Simulation summary

- BaTi5O11 [P21/c], interstitial Zn: r²SCAN, against HSE06's band edges min(ET − EV, EC − ET) for the deepest defect level 0.50 eV
- InS [I4/mmm]: HSEsol calculated minimum vertical gap between the valence and conduction bands 1.82 eV, density 5.67 g/cc, signed distance to the hull of all other phases (positive above) 42 meV atom⁻¹ [measured: InS (Pnnm): density = 5.18 g/cm³; InS (orthorhombic, Pnnm): smallest direct gap = 2.58 eV (single crystal, 10 K, optical absorption)]
- orthorhombic Rb2MoO4 (1 1 1) surface [Pnma]: r²SCAN+rVV10 surface energy γ 0.38 J/m2
- Cu3MgNi4V16O48 [C2]: HSE06 density 3.54 g/cc, signed distance to the hull of all other phases (positive above) 6 meV atom⁻¹
- Co2MnGe [Fm-3m]: r2SCAN magnetization M 1.25 Bohr magnetons per atom [measured: saturation moment per atom = 1.27 μB (low temperature compared to Tc, SQUID magnetometry)]
- ScMnPt6 [Fm-3m], (111) surface: r2SCAN surface energy γ 1.78 J/m2
- Sc4ZnGa12 [Im-3m]: r2SCAN density 6.11 g/cc, E_coh 3.45 eV atom⁻¹, density of states at the Fermi level 0.509 per eV per atom
- Rb2AgNbSe4 [Fddd]: r²SCAN+rVV10 mean atomic volume 31.7 Å3/atom [measured: volume = 32.20 Å³/atom (diffraction)]
- Ca2HfO4 [Pbam]: HSE06 calculated minimum vertical gap between the valence and conduction bands 5.48 eV, density 5.82 g/cc, signed distance to the hull of all other phases (positive above) 0 meV atom⁻¹
- LaVN3 [P1]: r2SCAN density 5.98 g/cc, signed distance to the hull of all other phases (positive above) 52 meV atom⁻¹, E_coh 5.84 eV atom⁻¹
- Y16Mo15SbO48 [P-1], (110) surface: r²SCAN+U (remark: may be polar) surface energy γ 1.62 J/m2
- YAl2Ge2 [P-3m1]: r2SCAN density 4.62 g/cc, signed distance to the hull of all other phases (positive above) -22 meV atom⁻¹, E_coh 4.30 eV atom⁻¹, density of states at the Fermi level 0.29 per eV per atom
- Pb4CrSn11Te16 [I4/mmm]: r²SCAN+rVV10 E_form -0.31 eV atom⁻¹
- Hf4SnC3 (10-10) surface [P63/mmc]: r²SCAN+rVV10 WF 3.68 eV
- SrIn2O4 [Pnma], Au on In's site: the study of a defect (r²SCAN, against HSE06's band edges) formation energy of the defect with the Fermi level at mid-gap, under growth conditions that favour it 1.75 eV
- Li3AuS2 [Ibam]: r²SCAN+rVV10 density 4.64 g/cc, signed distance to the hull of all other phases (positive above) -4 meV atom⁻¹, E_coh 3.63 eV atom⁻¹
- ZnV3O(PO4)3 [P21]: r²SCAN+U mean atomic volume 12.0 Å3/atom
- Li2ZnSnS4 [Pc]: r2SCAN E_form -1.05 eV atom⁻¹
- NaB6 (1 1 0) surface [Pm-3m]: PBEsol WF 4.71 eV
- gamma-Fe2WO6: r2SCAN density 6.89 g/cc, signed distance to the hull of all other phases (positive above) 23 meV atom⁻¹, E_coh 5.76 eV atom⁻¹
- BeCdGe2As4 [I-4], (110) surface: r2SCAN surface energy γ 0.68 J/m2
- GdMnO4 [I41/amd]: r²SCAN+U incompressibility 130 GPa
- ThMn2Co3 (10-10) surface [P6/mmm]: r2SCAN surface energy γ 1.74 J/m2
- Na2MgSiO4 [Pc]: r²SCAN+rVV10 density 2.71 g/cc, signed distance to the hull of all other phases (positive above) -2 meV atom⁻¹, E_coh 5.23 eV atom⁻¹